First-principles data

| Crystal | Symmetry | Case | Method | Remark | Result | measured |
|---|---|---|---|---|---|---|
| Mg₂ZrPt₄Ge | P4/mmm, tetragonal | - | DFT-r2SCAN | - | calculated energy gap 0.00 eV | - |
| MgCu2SiSe4 | I-42m | - | BEEF-vdW | - | volume per atom 23.1 Å³/atom | MgCu2SiSe4 (Pmn21): volume = 21.98 Å³/atom (293 K, diffraction) |
| Bi₂SO₆ | Ccce, orthorhombic | - | DFT-r2SCAN | doubtful | CBM effective mass 0.62 m_e | - |
| Ba2SrZnS4 | Cmmm | - | DFT-PBEsol | doubtful | one-third of the trace of the high-frequency dielectric tensor 5.907; n_avg (long-wavelength limit, mean over directions) 2.430 | - |
| Li₂NaTaS₄ | P4̄2m, tetragonal | under biaxial strain of +4.5% in the (001) plane, other dimensions fixed | TASK | - | calculated lowest direct band-gap energy E_dir 4.256 eV | - |
| Mg₄Zn₃HgAs₄ | P1, triclinic | - | DFT-r2SCAN | - | volume per atom 21.0 Å³/atom | - |
| Cu3PtCd8 | Pm-3m | - | r²SCAN-L | - | density of electronic states g(E) within roughly 0.4 eV on either side of the Fermi level 0.408 states/eV per atom; formation energy referenced to the Fm3̄m phases of PtCd₂ and CuCd₂ 9.410 meV per atom | - |
| inverse Heusler Ti₂CoAl | - | - | DFT-HSE06 | doubtful | magnetic moment per atom 0.51 μB/atom | - |
| Ga₄SnBi₂Se | I4̄2m, tetragonal | - | DFT-r2SCAN | - | enthalpy of formation -0.13 eV atom⁻¹ | - |
| Nb₂VZn | P4/mmm, tetragonal | - | MACE-MPA-0 (machine-learned potential) | - | K0 143 GPa | - |
| Y₃Cu₂PdIn₃ | P6̄2m, hexagonal | - | DFT-PBEsol | doubtful | formation energy referenced to the P6̄2m phases of YCuIn and YPdIn 14.58 meV per atom | - |
| SrCu | R3̄m, rhombohedral | -3% uniaxial strain parallel to [0001] | DFT-PBEsol | - | volume per atom 29.2 Å³/atom | - |